Simulation summary

Task: estimate the SCAN0 result for RhAsTe [P213, no. 198].
Answer: average volume per atom 19 Å³ per atom

Task: estimate the MACE-MPA-0 (machine-learned potential) result for cubic TiS2 [Fd-3m, no. 227].
Answer: average volume per atom 20 Å³ per atom
Experimentally, TiS2 (C2/m) has a volume of 39.12 Å³/atom (diffraction).

Q: What does PET-OMat-S (machine-learned potential) give for In3Os [P42/mnm, no. 136]?
A: The average volume per atom is 23 Å³ per atom.

Q: What does SevenNet-l3i5 (machine-learned potential) give for Ir2Ni10CuAu3 [Pmmm]?
A: The average volume per atom is 13 Å³ per atom.